Computed values

Compound  Space group  Case  Theory  Remark  Result  lab value
Ti4O5  I4/m  (100)-plane biaxial strain: +2%, cell clamped out of plane  MS-B86bl  -  density of electronic states g(E) within roughly 0.2 eV on either side of the Fermi level 0.460 states/eV per atom; strain energy 11.01 meV/atom; mean in-plane normal stress in the tension-positive convention 8.935 GPa  -
Al2V5C3  R-3m  under +3% shear between [1-100] and [11-20]  GGA-PBEsol  -  density of electronic states g(E) within roughly 0.2 eV on either side of the Fermi level 0.506 states/eV per atom; strain energy 4.714 meV/atom; τ 4.599 GPa  -
SnAuCu  I4/mmm  +3.6% [100] uniaxial strain  r2SCAN+SOC  -  density of electronic states g(E) within roughly 0.2 eV on either side of the Fermi level 0.299 states/eV per atom  -
Ni2LaAsN  Cmcm  under +3% shear between [001] and [010]  LDA (VWN)  -  density of electronic states g(E) within roughly 0.2 eV on either side of the Fermi level 0.709 states/eV per atom  -
Ni2ZnSi2  C2/m  -  r²SCAN  -  density of electronic states g(E) within roughly 0.2 eV on either side of the Fermi level 0.298 states/eV per atom; isotropic shear modulus μ (Hill approximation) 56.81 GPa; polycrystalline Young's modulus (Hill) 150.0 GPa; polycrystalline Poisson's ratio ν (Hill average) 0.320; longitudinal sound velocity vl (polycrystalline) 6.067 km/s; polycrystalline shear wave velocity 3.119 km/s  -
Pd3Y2Zn  P4/mmm  -  HSE  doubtful: the k-mesh, or the interpolation on it, may be too coarse  density of electronic states g(E) within roughly 0.2 eV on either side of the Fermi level 0.503 states/eV per atom  -
Sc4Pd2AgIn  R-3m  -  r²SCAN  -  density of electronic states g(E) within roughly 0.2 eV on either side of the Fermi level 0.628 states/eV per atom  -
Mo3Pt5  Pmm2  -  r2SCAN+D3(BJ)+SOC  -  density of electronic states g(E) within roughly 0.2 eV on either side of the Fermi level 0.822 states/eV per atom  -
L12 Fe3Ge  -  (001)-plane biaxial strain: +3%, cell clamped out of plane  GGA-PBEsol  -  density of electronic states g(E) within roughly 0.2 eV on either side of the Fermi level 0.838 states/eV per atom; Fermi velocity averaged over the Fermi surface 2.445 10⁵ m/s; spin polarisation near the Fermi level -52.49 %; maximum site-projected spin moment 2.243 μB; strain energy 26.10 meV/atom; mean in-plane normal stress in the tension-positive convention 11.19 GPa  unstrained Fe3Ge (Pm-3m): ordered moment = 2.2 μB (for Fe, magnetization and Mossbauer spectroscopy)
GaPtMg  I4mm  -  GGA-PBEsol  -  density of electronic states g(E) within roughly 0.2 eV on either side of the Fermi level 0.272 states/eV per atom; Fermi velocity averaged over the Fermi surface 8.410 10⁵ m/s  -
Co4ReY  F-43m  -  r²SCAN  doubtful: two programs disagree under PBEsol  density of electronic states g(E) within roughly 0.2 eV on either side of the Fermi level 0.962 states/eV per atom; maximum site-projected spin moment 1.804 μB  -
NiIr2  P-3m1  biaxial ε∥ = -1.5%, (11-20) plane  GGA-PBEsol  -  density of electronic states g(E) within roughly 0.2 eV on either side of the Fermi level 1.248 states/eV per atom; Fermi velocity averaged over the Fermi surface 4.063 10⁵ m/s; strain energy 12.59 meV/atom; mean in-plane normal stress in the tension-positive convention -10.45 GPa  -
Ga2TeS  P4/mmm  -  r²SCAN  -  density of electronic states g(E) within roughly 0.2 eV on either side of the Fermi level 0.326 states/eV per atom; Fermi velocity averaged over the Fermi surface 9.318 10⁵ m/s  -
GeBi2Se4  R-3m  biaxial ε∥ = +1.6%, (0001) plane  GGA-PBEsol  -  density of electronic states g(E) within roughly 0.2 eV on either side of the Fermi level 0.423 states/eV per atom; strain energy 1.877 meV/atom; mean in-plane normal stress in the tension-positive convention 0.511 GPa  -
Mn2OsSi  F-43m  on the lattice of Mn2FeSi  PBEsol+SOC  -  density of electronic states g(E) within roughly 0.2 eV on either side of the Fermi level 0.329 states/eV per atom; maximum site-projected spin moment 2.094 μB; largest orbital moment magnitude on any atom 0.042 μB  -
Al4Nb2Lu  I4/mmm  -  r²SCAN  -  density of electronic states g(E) within roughly 0.2 eV on either side of the Fermi level 0.424 states/eV per atom; isotropic shear modulus μ (Hill approximation) 83.39 GPa; polycrystalline Young's modulus (Hill) 203.9 GPa; c11 214.3 GPa; c12 94.71 GPa; c13 67.50 GPa  -
Ag2PtTi  P2_1/m  at the lattice parameters of TiPtCo2  r²SCAN  -  density of electronic states g(E) within roughly 0.2 eV on either side of the Fermi level 0.538 states/eV per atom  -
AgLuP2  P4/nmm  at the lattice parameters of LuCuP2  r²SCAN  -  density of electronic states g(E) within roughly 0.2 eV on either side of the Fermi level 0.273 states/eV per atom  -
PbRuBa2S6  P4/mmm  -  r2SCAN+SOC  -  density of electronic states g(E) within roughly 0.2 eV on either side of the Fermi level 0.372 states/eV per atom; maximum site-projected spin moment 2.000 μB; largest orbital moment magnitude on any atom 0.067 μB  -
ordered Mo3Sn0.5Si0.5  P4/mmm  -  HSE  -  density of electronic states g(E) within roughly 0.2 eV on either side of the Fermi level 0.565 states/eV per atom; isotropic shear modulus μ (Hill approximation) 73.37 GPa; polycrystalline Young's modulus (Hill) 200.2 GPa; c11 353.9 GPa; c12 182.6 GPa; c13 207.0 GPa  -
InYAl  P-62m  -  mBEEF  -  density of electronic states g(E) within roughly 0.2 eV on either side of the Fermi level 0.580 states/eV per atom  -
Al2Mn3Si  Cmmm  -  LDA (VWN)  -  density of electronic states g(E) within roughly 0.2 eV on either side of the Fermi level 0.627 states/eV per atom; spin polarisation near the Fermi level -39.85 %; maximum site-projected spin moment 1.971 μB  -
HfTa2S4Te2  P3m1  -  rev-vdW-DF2  -  density of electronic states g(E) within roughly 0.2 eV on either side of the Fermi level 0.848 states/eV per atom  -
SnHf2Te6  C2/m  -  r2SCAN+D3(BJ)  -  density of electronic states g(E) within roughly 0.2 eV on either side of the Fermi level 0.316 states/eV per atom; isotropic shear modulus μ (Hill approximation) 12.92 GPa; polycrystalline Young's modulus (Hill) 33.01 GPa; polycrystalline Poisson's ratio ν (Hill average) 0.277  -